Formula	Space group	Case	Method	Remark	Result	experiment
ordered ZnS$_{0.6}$Se$_{0.4}$	R3m	+1% uniaxial deformation along [1-100]	DFT (PBE)	-	calculated VBM–CBM gap 1.3 eV	-
GeSi4C5	Cm	-	HSE06@PBE	-	calculated min. direct gap 2.947 eV	-
FeCoPdNi	Pmmm	+3% biaxial strain in the (100) plane, other dimensions held	CHGNet 0.3.0 (machine-learned potential)	-	strain energy per atom 17.52 meV per atom; average in-plane stress (tensile positive) 7.548 GPa	-
gamma-trilithium arsenate	Pnma	+1.5% (001) biaxial strain	DFT (PBE)	doubtful	m$_{h}$* (harmonic average over directions) 4.591 m_0	-
fcc lanthanum metal	-	-	optB86b-vdW	-	bulk modulus B$_{0}$ 26 GPa	bulk modulus 24.8 GPa (fcc)
Cu$_{3}$Co$_{3}$La$_{2}$	Pmmm	-1.2% (001) biaxial strain	DFT-LDA	-	lattice parameter a 3.571 Å; lattice constant b 3.819 Å; unit-cell edge length c 8.425 Å; mass per unit volume 9.324 g/cc; mean nearest-neighbour distance 2.621 Å; shortest center-to-vertex distance in the Co coordination polyhedron 2.614 Å	-
ZnMg$_{2}$O$_{3}$	I4/mmm	-	DFT (PBEsol)	-	m$_{h}$* (harmonic average over directions) 0.833 m_0	-
HgLi$_{3}$B$_{4}$C$_{4}$	P2/m	-	DFT (PBE)	-	average volume per atom 10 Å^3/atom	-
PdNi6Al	P4/mmm	+0.8% biaxial strain in the (001) plane	PET-OMat-S (machine-learned potential)	-	strain energy per atom 0.886 meV per atom; average in-plane stress (tensile positive) 1.491 GPa	-
Mo$_{3}$NbS$_{8}$	Pmm2	-	GFN1-xTB (tight binding)	doubtful: it relaxed to a cell whose proportions differ from the given one's by over 8%	average volume per atom 17 Å^3/atom	-
baddeleyite-type TaNO	-	-4.5% (001) biaxial strain	DFT (PBE)	-	average volume per atom 10 Å^3/atom	unstrained TaNO (P21/c): volume 10.66 Å³/atom (diffraction)
Co$_{9}$WTaTi	P3m1	uniaxially strained by +2.4% along [0001], zero transverse strain	r2SCAN meta-GGA	doubtful	strain energy per atom 9.851 meV per atom	-
NiCo$_{2}$PtB$_{4}$	Pm	at the lattice parameters of FeCo$_{2}$NiB$_{4}$	DFT (PBEsol)	-	mean nearest-neighbour distance 1.934 Å; ⟨d$_{NN}$⟩ (Pt site, 7-fold coordination) 2.170 Å	-
ordered In$_{0.75}$Ga$_{0.25}$Se$_{0.75}$S$_{0.25}$	P3m1	-1% (0001) biaxial strain	PET-MAD-S 1.6+D3(BJ) (machine-learned potential)	-	average volume per atom 27 Å^3/atom	-
FeSrCO$_{2}$	P4/mmm	-	r2SCAN meta-GGA	-	calculated VBM–CBM gap 0.0 eV	-
CuSn2GeO4	Cm	-	rev-vdW-DF2	-	average volume per atom 15 Å^3/atom	-